formula	symmetry	system	method	atomic volume [Å^3/atom]	lab value
CsAg2Bi	Pmmn	-	PBEsol	33.2	-
Ti6PdPt intermetallic	Pm-3, #200	-	HSE06	15.8	-
AlSi3Sr2	P-6m2, #187	-	r²SCAN+SOC	23.9	-
AgHg2TlSe2S2	Cm	-	PET-MAD-S 1.6 (machine-learned potential)	27.6	-
AsB4P2Sb	P-4m2, #115	-	MS0	13.6	-
AsGa3P2	P3m1, #156	(0001) in-plane biaxial strain of -1.5%	GFN1-xTB (tight binding)	22.5	-
calcium nickel silver silicide CaNiAgSi2	F222, #22	-	PBEsol	16.7	-
lithium scandium nickel silicide LiScNiSi	F-43m, #216	(001) in-plane biaxial strain of +1.2%	r2SCAN	13.3	-
La3Ni2Au intermetallic	P4/mmm, #123	-	HISS	23.9	-
Pb4Se3Te	Cmmm, #65	-	r²SCAN-L	31.1	-
cesium rubidium tin oxide CsRbSn2O3	R-3m, #166	external pressure of 1.5 GPa	PBEsol	23.1	-
Ta3W2Ti intermetallic	P4/mmm, #123	-	EAM (force field)	17.1	-
Ga4Ge3O14Si	R-3m, #166	-	r2SCAN	9.4	-
AlAs3Ga4P2	R3m, #160	(0001) in-plane biaxial strain of -3%	PBEsol	20.7	-
CoNi7 intermetallic	Cmmm, #65	-	EAM (force field)	10.9	-
Ta2C	Fd-3m	-	PBEsol	13.6	Ta2C (P-3m1): volume = 13.77 Å³/atom (293 K, diffraction)
cadmium hafnium tin oxide Cd2HfSnO6	R3, #146	(0001) in-plane biaxial strain of +3%	r2SCAN	12.9	-
BeZn3Te4	I-42m	+2% biaxial strain in the (001) plane	r2SCAN	27.5	-
beta-NNbO	-	(010) in-plane biaxial strain of +1.5%	AM05	10.7	unstrained NNbO (P21/c): volume = 10.65 Å³/atom (diffraction)
C5Si3Ta2	P3m1, #156	-1.5% uniaxial strain parallel to [0001]	MS-B86bl	11.9	-
nickel zinc selenide Ni5ZnSe	P4/mmm, #123	-	TM	11.9	-
TiTa2NbC4	Pmm2	-	LDA	10.6	-
Pd4AuCu intermetallic	P4/mmm, #123	-	EAM (force field)	14.7	-
Y2RuNi3	R-3m	-	TM	15.5	-